Calculated properties

## S1 Se1 Zn2 [P3m1, no. 156], vacancy on the Se sublattice
HSE06 results
E(2+/0) - E_VBM: 1.17 eV
E_CBM - E(2+/0): 1.49 eV
E(0/2-) - E_VBM: 2.64 eV
E_CBM - E(0/2-): 0.01 eV

## (201) Ag2 Cr1 O6 P1 surface [C2/m, no. 12], Ag2O-terminated, with 3 O beneath, from the bulk band edges
HSE06 results
ionization energy: 7.21 eV

## Ba3InRu2O9 [P63/mmc]
r2SCAN results
atomic volume: 14.1 A^3/atom
expt.: volume 14.11 Å³/atom (diffraction)

## Ca5Te3O14 [Cmce], (110) surface, ending in Ca over half a plane of Ca2O2 and O, from the bulk band edges
r2SCAN results
ionization energy: 5.56 eV

## B12 Mg1 Si2 [Pnma, no. 62], vacancy on the B sublattice, site 4c at 0.35 0.25 0.35
r2SCAN with HSE06 band edges results
E(+/0) - E_VBM: 0.91 eV
E_CBM - E(+/0): 1.73 eV
E(0/-) - E_VBM: 1.57 eV
E_CBM - E(0/-): 1.07 eV
E(-/2-) - E_VBM: 2.12 eV
E_CBM - E(-/2-): 0.52 eV

## Mg0.255Pb0.745S [Fm-3m, no. 225], random-alloy phase
r2SCAN+rVV10 results
mean first-shell distance R for Pb–S pairs: 2.96 angstrom
mean first-shell distance R for Mg–S pairs: 2.73 angstrom

## BaSn2O2(OH)2 [P21/m]
r2SCAN+rVV10 with HSE06 band edges results
p-type pinning energy E_pin(p) − E_VBM: 0.48 eV

## In2 O7 Ti2 [C2/m, no. 12], vacancy on the Ti sublattice
r2SCAN with HSE06 band edges results
remark: further charges may be stable
zero-phonon line for hole capture in charge state -1: 2.47 eV
Franck–Condon relaxation energy on hole trapping by the -1 charge state: 1.63 eV
photoluminescence peak energy for radiative recombination of a valence-band hole with the defect in charge state -1: 0.84 eV
300 K emission peak width (FWHM) for capture of a VBM hole by the -1 charge state: 0.74 eV